Calculated properties

* RhRu₃ in P6̄m2: PBEsol mean density of states in a window of roughly ±0.2 eV centred on E_F 0.815 states/eV per atom, mean Fermi speed 5.544 10⁵ m/s, G_Hill 186.1 GPa, Hill-averaged Young's modulus 470.6 GPa, second-order elastic constant C11 595.6 GPa, second-order elastic constant C12 202.9 GPa
* NaCl-type LaSb: PBEsol (remark: doubtful) mean density of states in a window of roughly ±0.2 eV centred on E_F 0.149 states/eV per atom
* fluorite-type LaH₂ in Fm3̄m, +1% biaxial strain in the (001) plane: PBE+SOC mean density of states in a window of roughly ±0.2 eV centred on E_F 0.322 states/eV per atom, mean Fermi speed 5.024 10⁵ m/s
* full-Heusler SnNi₂Ti: LDA (VWN)+SOC mean density of states in a window of roughly ±0.2 eV centred on E_F 0.653 states/eV per atom, mean Fermi speed 3.112 10⁵ m/s
* Ru2CuAl in Pmm2: PW91 mean density of states in a window of roughly ±0.2 eV centred on E_F 0.929 states/eV per atom, mean Fermi speed 2.849 10⁵ m/s
* Ag: r2SCAN mean density of states in a window of roughly ±0.2 eV centred on E_F 0.257 states/eV per atom, mean Fermi speed 14.73 10⁵ m/s, direction-averaged Drude plasma frequency 9.343 eV, mean ρ_0 × λ over crystal directions 8.495 10⁻¹⁶ Ω m² [experiment: plasma energy 9.01 eV (Drude fit by eye to infrared optical constants)]
* ScMg in Pm3̄m, on the lattice of MgLa: PBEsol mean density of states in a window of roughly ±0.2 eV centred on E_F 1.429 states/eV per atom, mean Fermi speed 3.107 10⁵ m/s, direction-averaged Drude plasma frequency 3.787 eV, mean ρ_0 × λ over crystal directions 11.75 10⁻¹⁶ Ω m²
* Mo₂N in P4₂/mnm, on the lattice of Ti2N: r2SCAN+SOC mean density of states in a window of roughly ±0.2 eV centred on E_F 0.622 states/eV per atom